{"compound": "HfAl4MgN6", "space_group": "Cm", "method": "TPSS", "theoretical smallest direct gap [eV]": 3.886}
{"compound": "Mo4S5Se3", "space_group": "Pm", "method": "PBE+D3(BJ)", "theoretical smallest direct gap [eV]": 1.208}
{"compound": "AgCu3O2", "space_group": "R-3m", "system": "at 8 GPa", "method": "GW (G0W0 from PBE)", "remark": "doubtful: the step to a band edge, which was taken from another method's bands, may not hold here", "theoretical smallest direct gap [eV]": 1.303}
{"compound": "SnMg4SiO8", "space_group": "P2/m", "system": "at 12 GPa", "method": "HSE06@PBE", "theoretical smallest direct gap [eV]": 5.644}
{"compound": "ZnMgO2", "space_group": "P-4m2", "system": "-1.2% biaxial strain in the (100) plane", "experiment": "ZnMgO2 (alloy, P63mc): band gap = 4.5 eV (film)", "method": "HSE06@PBE", "theoretical smallest direct gap [eV]": 3.612}
{"compound": "TaBiCd2O6", "space_group": "R-3", "system": "-3% biaxial strain in the (0001) plane, other dimensions held", "method": "revPBE", "theoretical smallest direct gap [eV]": 2.019}
{"compound": "Zn2SSe", "space_group": "P3m1", "system": "-1.5% uniaxial strain along [11-20]", "method": "HSE06@PBE", "theoretical smallest direct gap [eV]": 2.336}
{"compound": "Zr2SrBaO6", "space_group": "P4/mmm", "method": "DFT (LDA)", "theoretical smallest direct gap [eV]": 3.436}
{"compound": "WMoTe4", "system": "sheet, +0.8% biaxial strain in its plane", "method": "DFT (r2SCAN)", "theoretical smallest direct gap [eV]": 1.044}
{"compound": "SiPBr", "space_group": "Ima2", "system": "+3% uniaxial strain along [001]", "method": "HSE06@PBE", "theoretical smallest direct gap [eV]": 1.901}
{"compound": "MoSeTe", "space_group": "Pm", "system": "+0.8% biaxial strain in the (001) plane", "method": "DFT (r2SCAN)", "theoretical smallest direct gap [eV]": 0.867}
{"compound": "HfSSe", "system": "two-dimensional (2D) nanosheet", "method": "r2SCAN+SOC", "theoretical smallest direct gap [eV]": 1.270}
{"compound": "Ge2STe", "space_group": "Cm", "method": "HSE06@PBE", "theoretical smallest direct gap [eV]": 0.953}
{"compound": "Rb4ZrPtBr12", "space_group": "P-3m1", "method": "DFT-PBE", "theoretical smallest direct gap [eV]": 1.438}
{"compound": "GaIn3Se2S2", "space_group": "P3m1", "system": "-2% biaxial strain in the (0001) plane", "method": "HSE06@PBE", "theoretical smallest direct gap [eV]": 1.645}
{"compound": "Pb2Cd3SiCl18", "system": "two-dimensional (2D) nanosheet", "method": "HSE06@PBE", "theoretical smallest direct gap [eV]": 2.706}